First-principles data

compound  space group  case  expt.  method  remark  result
ordered Zr0.5Hf0.5O2  Cmmm, No. 65  -  -  LAK  -  computed band gap 4.3 eV
Ta4OsFe2Ir  R-3m, No. 166  under uniaxial strain of -2.4% in the [0001] direction  -  DFT-PBEsol  -  volume 15 Å³ per atom
alpha-diiron trioxide  -  magnetic ordering: ferromagnetic  Fe2O3 (hematite, R-3c): ordered moment 4.9 μB (for Fe, bulk)  DFT-PBEsol  -  density of states within about 0.4 eV of the Fermi level 0.766 states/eV per atom; spin polarisation near the Fermi level -77.13 %; largest spin moment on one atom 0.939 μB
zirconium orthogermanate  I-4m2, No. 119  (110) biaxial strain, ε_∥ = +4.5%, ε_⊥ = 0  -  rigid-ion Morse (force field)  doubtful: it relaxed to a cell whose proportions differ from the given one's by over 8%  energy relative to the unstrained cell 64.94 meV/atom; mean in-plane stress, positive in tension 17.05 GPa
BiSbSeTe2  Pm  +1.5% shear strain between [010] and [100]  -  HSE06@PBE  doubtful: the gap is so narrow that the bands may be crossed or inverted  computed band gap 0.1 eV
Ti2Nb3VN6  P3m1, No. 156  (0001) in-plane biaxial strain of +1%  -  DFT-PBEsol  -  density of states within about 0.4 eV of the Fermi level 0.515 states/eV per atom; energy relative to the unstrained cell 2.632 meV/atom; mean in-plane stress, positive in tension 4.483 GPa
LiAuTe  Cmcm, No. 63  -  -  DFT-PBEsol  doubtful  volume 23 Å³ per atom
hexagonal zinc telluride  P63mc, No. 186  (0001) in-plane biaxial strain of +2.4%  ZnTe (P63mc): band gap 2.3 eV (nanostructure, micro-photoluminescence of single nanowires at room temperature)  DFT-PBE  -  computed smallest direct gap 0.924 eV
KLaHfPbO6  F-43m  -  -  DFT-PBEsol  -  volume 14 Å³ per atom
InTe  P63/mmc  -2.4% biaxial strain in the (0001) plane  -  PBEsol+D3(BJ)  without LO-TO splitting  highest zone-center phonon 225 cm⁻¹
ordered W0.5Mo0.5O3  C2/m, No. 12  -  -  SCAN  doubtful: it includes the strain energy of another functional's geometry  formation energy -2.1 eV per atom
IrWO5  Amm2, No. 38  (001) in-plane biaxial strain of -1.6%  -  rSCAN  -  density of states within about 0.2 eV of the Fermi level 0.219 states/eV per atom; energy relative to the unstrained cell 13.78 meV/atom; mean in-plane stress, positive in tension -10.62 GPa
NbMoN2  P3m1, No. 156  [1-100]–[0001] shear strain: +1.5%  -  SevenNet-l3i5 (machine-learned potential)  -  energy relative to the unstrained cell 0.739 meV/atom; shear stress 1.469 GPa
AlPt  R-3m  on the lattice of NiPt  -  DFT-PBEsol  -  density of states within about 0.2 eV of the Fermi level 0.330 states/eV per atom; mean Fermi velocity 8.073 10⁵ m/s
B2 ScCd  Pm-3m  -  -  SevenNet-0 (machine-learned potential)  -  bulk modulus 64 GPa
rock salt lead monoselenide  -  -  smallest direct gap 0.29 eV (rocksalt, 300 K, direct)  DFT-PBEsol  -  computed smallest direct gap 0.166 eV
TlGaSeTe  P-6m2, No. 187  (0001) in-plane biaxial strain of +1.5%  -  PBE+D3(BJ)  -  volume 31 Å³ per atom
ordered Ge0.5Si0.5O2  P-6m2, No. 187  -  -  DFT-PBEsol  -  volume 19 Å³ per atom
ordered Ga0.625Al0.375N  Cm, No. 8  (001) in-plane biaxial strain of -2.4%  -  DFT-PBE  -  longest distance from N to its first shell of neighbours 1.974 Å; strain normal to the (001) plane 1.111 %
FeCoC2O6  P-1  -  -  PBE+U  -  lattice constant a 4.711 Å; lattice constant b 4.734 Å; lattice constant c 5.795 Å
InBr3  -  sheet  -  WC  -  electron affinity 4.3 eV
Pt3S2Se4  Cm  -  -  DFT (LDA)  doubtful  density of states within about 0.2 eV of the Fermi level 0.195 states/eV per atom
RbBiRu2O6  P4/mmm, No. 123  -  -  DFT (r2SCAN)  -  formation energy -1.2 eV per atom
HfZr2N3  P2/m, No. 10  (001) in-plane biaxial strain of -0.75%  -  SevenNet-0 (machine-learned potential)  -  energy relative to the unstrained cell 1.419 meV/atom; mean in-plane stress, positive in tension -2.516 GPa
NiCo2Se4  Fd-3m, No. 227  (001) in-plane biaxial strain of -1%  -  PET-OMat-S (machine-learned potential)  -  energy relative to the unstrained cell 1.696 meV/atom; mean in-plane stress, positive in tension -1.629 GPa
copper indium oxide  P4mm, No. 99  pressure: 6 GPa  -  DFT-PBE  -  change in volume -10.48 %
Sn4SSe3  P4/mmm  -  -  DFT-PBEsol  -  lowest optical phonon at the zone centre (negative if imaginary) -39.90 cm⁻¹
cobalt diarsenide  Pnnm, No. 58  under uniaxial strain of +2% in the [100] direction  -  DFT-PBE  -  longest distance from Co to its first shell of neighbours 2.383 Å; mean transverse strain -0.720 %
In2GaAl3N6  P3m1, No. 156  pressure: 2.5 GPa  -  DFT-PBE  -  lowest optical phonon at the zone centre (negative if imaginary) 56.52 cm⁻¹
CoSnH3  Cmcm, No. 63  under uniaxial strain of +1.5% in the [001] direction  -  PBE+D3(BJ)  -  longest distance from H to its first shell of neighbours 1.618 Å; mean transverse strain -0.221 %
La2MnN2Cl2  I4/mmm  -  -  MACE-MPA-0 (machine-learned potential)  doubtful: it relaxed to a cell whose proportions differ from the given one's by over 8%  volume 19 Å³ per atom
CrB-type CaSi  Cmcm  -  formation enthalpy -99.21 kJ/mol (powder, 298 K, Knudsen effusion mass spectrometry and microbalance)  DFT-PBE  -  formation energy -0.5 eV per atom